self-consistent phonons (a learned potential corrected by PBEsol, on DFT's structure as the potential relaxed it when warm) predicts that the calcium rhodium beryllium silicide CaRhBeSi₂ (P4/nmm) (temperature: 300) has a lowest static frequency in the superlattice at 300 K by SCPH in a potential corrected to PBEsol of -35 cm⁻¹, a static frequency of the softest mode that doubles the cell at 300 K by SCPH in a potential corrected to PBEsol of -35 cm⁻¹, a static frequency of the lowest optical mode at Γ at 300 K by SCPH in a potential corrected to PBEsol of 11 cm⁻¹, an anharmonicity σ at 300 K by SCPH in a potential corrected to PBEsol of 0.23, a volume at 300 K by SCPH in a potential corrected to PBEsol of 15.81 Å³ per atom and a vibrational free energy at 300 K by SCPH in a potential corrected to PBEsol of 18.3 meV per atom.
self-consistent phonons (a learned potential corrected by PBEsol, on DFT's structure as the potential relaxed it when warm) gives ordered TlI₀.₅Br₀.₅ (P6₃/mmc) (temperature: 300) a lowest static frequency in the superlattice at 300 K by SCPH in a potential corrected to PBEsol of 11 cm⁻¹, a static frequency of the softest mode that doubles the cell at 300 K by SCPH in a potential corrected to PBEsol of 12 cm⁻¹, a static frequency of the lowest optical mode at Γ at 300 K by SCPH in a potential corrected to PBEsol of 22 cm⁻¹, an anharmonicity σ at 300 K by SCPH as relaxed by a learned potential corrected to PBEsol of 0.48, a volume at 300 K by SCPH in a potential corrected to PBEsol of 39.08 Å³ per atom and a vibrational free energy at 300 K by SCPH in a potential corrected to PBEsol of -117.3 meV per atom.
self-consistent phonons (a learned potential corrected by PBEsol, on DFT's structure as the potential relaxed it when warm) predicts that CuScTeSe (P2₁/m) (temperature: 300) has a lowest static frequency in the superlattice at 300 K by SCPH in a potential corrected to PBEsol of 22 cm⁻¹, a static frequency of the softest mode that doubles the cell at 300 K by SCPH in a potential corrected to PBEsol of 25 cm⁻¹, a static frequency of the lowest optical mode at Γ at 300 K by SCPH in a potential corrected to PBEsol of 68 cm⁻¹, an anharmonicity σ, with zero-point motion, at 300 K by SCPH in a potential corrected to PBEsol of 0.28, a volume at 300 K by SCPH in a potential corrected to PBEsol of 23.96 Å³ per atom and a vibrational free energy at 300 K by SCPH in a potential corrected to PBEsol of -34.2 meV per atom.
self-consistent phonons (a learned potential corrected by PBEsol, on DFT's structure as the potential relaxed it when warm) predicts that RhZn2 (I4/mmm) (temperature: 300) has a lowest static frequency in the superlattice at 300 K by SCPH in a potential corrected to PBEsol of 16 cm⁻¹, a static frequency of the softest mode that doubles the cell at 300 K by SCPH in a potential corrected to PBEsol of 49 cm⁻¹, a static frequency of the lowest optical mode at Γ at 300 K by SCPH in a potential corrected to PBEsol of 178 cm⁻¹, an anharmonicity σ at 300 K by SCPH in a potential corrected to PBEsol of 0.24, a volume at 300 K by SCPH in a potential corrected to PBEsol of 13.46 Å³ per atom and a vibrational free energy at 300 K by SCPH in a potential corrected to PBEsol of -26.7 meV per atom.
self-consistent phonons (a learned potential corrected by PBEsol, on DFT's structure as the potential relaxed it when warm) gives cubic K₃Bi (temperature: 300) a lowest static frequency in the superlattice at 300 K by SCPH in a potential corrected to PBEsol of 14 cm⁻¹, a static frequency of the softest mode that doubles the cell at 300 K by SCPH in a potential corrected to PBEsol of 15 cm⁻¹, a static frequency of the lowest optical mode at Γ at 300 K by SCPH in a potential corrected to PBEsol of 55 cm⁻¹, a static frequency of the lowest optical mode at Γ, if it's polar, at 300 K by SCPH in a potential corrected to PBEsol of 55 cm⁻¹, an anharmonicity σ at 300 K by SCPH as relaxed by a learned potential corrected to PBEsol of 0.38 and a volume at 300 K by SCPH in a potential corrected to PBEsol of 40.69 Å³ per atom. As measured, K3Bi (P63/mmc) has a volume of 45.17 Å³/atom (diffraction).
self-consistent phonons (a learned potential corrected by PBEsol, on DFT's structure as the potential relaxed it when warm) predicts that the actinium chloride AcCl₃ (P6₃/m) (temperature: 300) has a lowest static frequency in the superlattice at 300 K by SCPH in a potential corrected to PBEsol of 24 cm⁻¹, a static frequency of the softest mode that doubles the cell at 300 K by SCPH in a potential corrected to PBEsol of 24 cm⁻¹, a static frequency of the lowest optical mode at Γ at 300 K by SCPH in a potential corrected to PBEsol of 63 cm⁻¹, an anharmonicity σ at 300 K by SCPH as relaxed by a learned potential corrected to PBEsol of 0.28, a volume at 300 K by SCPH in a potential corrected to PBEsol of 28.57 Å³ per atom and a vibrational free energy at 300 K by SCPH in a potential corrected to PBEsol of -33.7 meV per atom. Experiment gives AcCl3 (P63/m) a volume of 28.74 Å³/atom (diffraction).